DFT results

| Crystal | Space group | System | measured | Functional | Remark | Result |
|---|---|---|---|---|---|---|
| TiSnSe₄O₁₂ | P-1, triclinic | - | - | DFT (PBE) | - | calculated band gap 2.7 eV |
| HfSnS₂Te₂ | - | ultrathin sheet | - | PW91 | doubtful | work function 5.6 eV |
| strontium ruthenium arsenide (SrRu₂As₂) | I4/mmm, tetragonal | (100) face, 8.3 Å thick film | - | DFT (PBEsol) | - | surface energy 1.6 J/m2 |
| Ru-Cu-Al compound RuCu₂Al₆ | P-3m1, trigonal | - | - | DFT (PBEsol) | - | density of states within about 0.4 eV of the Fermi level 0.381 states/eV per atom |
| Bi2Te3 | R-3m | sheet, 2 layers | Bi2Te3 (R-3m): ionisation energy = 5.3 eV (photoemission threshold) | DFT-LDA | - | ionization energy 5.2 eV |
| GaS | R3m | sheet, 2 layers | GaS (3-layer polytype, R3m): band gap = 2.53 eV (nanostructure, optical) | DFT-LDA | - | calculated band gap 2.0 eV |
| In₃N₂As | P6₃mc, hexagonal | neutral vacancy on the arsenic sublattice, 36-atom cell, chemical potentials of the pure elements | - | DFT (PBE) | - | formation energy -0.4 eV |
| ordered KO₃Br₀.₅Cl₀.₅ | R3m, rhombohedral | neutral vacancy on the potassium sublattice (site 1 of 2), periodic cell with 70 atoms | - | HSEsol | - | calculated widest gap near the Fermi level 5.730 eV; largest spin moment on one atom 0.028 μB |
| copper antimonide (Cu₂Sb) | P4/nmm, tetragonal | - | a = 4, c = 6.1 Å (Cu2Sb type) | DFT (PBE) | - | lattice constant a 4.032 Å; lattice constant c 6.155 Å |
| NaCl-type MgSe | - | neutral vacancy on the magnesium sublattice, periodic cell with 54 atoms | - | DFT (PBE) | doubtful | net spin moment of the cell 0.119 μB; largest spin moment on one atom 0.006 μB |
| pyrite-type PdSe₂(001) surface | - | 6.3 Å thick film | PdSe2 (puckered pentagonal layered, Pbca): work function = 4.88 eV (film, 20 layers, Kelvin probe force microscopy) | DFT (PBEsol) | - | work function 5.1 eV |
| TaW | - | (100) film, about 8 Å thick, with V for the outermost Ta | - | DFT (PBEsol) | - | work function 3.1 eV |